Computed values

Task: estimate the DFT (PBEsol) result for a neutral Ge_Ca center in Ca3AuAl3Ge2 (space group P31m) (27-atom cell, from the pure elements).
Answer: formation energy E_f 2.22 eV

Q: What does DFT (r2SCAN) give for a Cr_Mo center (site 2 of 2) in Mo3VSe8 (space group P-6m2) (1 in 9) (remark: doubtful)?
A: The density of states within about 0.4 eV of the Fermi energy is 0.125 states/eV per atom, the spin polarisation in the vicinity of the Fermi level is -25.58 %, the total spin magnetic moment of the cell is 2.995 μB and the largest on-site spin moment is 1.763 μB.

Task: estimate the WC result for the (110) surface of MnCo3Al4 (space group P4/mmm) (8.0 Å film).
Answer: work function Φ 4.69 eV

Q: What does hybrid DFT (HSE06) give for orthorhombic TlBr?
A: The theoretical max. energy gap near E_F is 2.721 eV and the theoretical highest occupied to lowest unoccupied eigenvalue gap is 2.721 eV.
Measurements on TlBr (Pm-3m) find a band gap of 2.68 eV.

Q: What does hybrid DFT (HSE06) give for Hf3Zn2Pb (space group P4/mmm)?
A: The density of states within about 0.4 eV of the Fermi energy is 0.536 states/eV per atom.

Q: What does DFT (r2SCAN) give for the (10-10) facet of Sc4RhAu2Ag (space group R-3m) (6.8 Å film)?
A: The density of states within about 0.2 eV of the Fermi energy is 0.776 states/eV per atom.

Q: What does DFT (PBEsol) give for Mn3Au4 (space group I4/mmm) (remark: not the ground state)?
A: The unit-cell edge length a is 3.303 Å and the c is 20.10 Å.

Q: What does DFT (PBEsol) give for a Se_P center (site 1 of 5) in Al3B5P5As3 (space group P3m1) (1 in 15)?
A: The density of states within about 0.4 eV of the Fermi energy is 0.120 states/eV per atom.

Q: What does DFT (PBEsol) give for the (001) facet of Pt3S2Se2Te2 (space group C2/m) (17.4 Å film)?
A: The specific surface energy is 0.78 J/m2.

Task: estimate the r2SCAN+rVV10 result for a sheet of MoSSe (space group Pnnm) (3 layers).
Answer: ionization energy 5.41 eV

Task: estimate the HISS result for BaSbAs (space group P21/m) (remark: doubtful).
Answer: density of states within about 0.2 eV of the Fermi energy 0.220 states/eV per atom

Q: What does rev-vdW-DF2 give for the (10-11) surface of La4ZnAl2 (space group R-3m) (8.9 Å film)?
A: The work function Φ is 3.10 eV.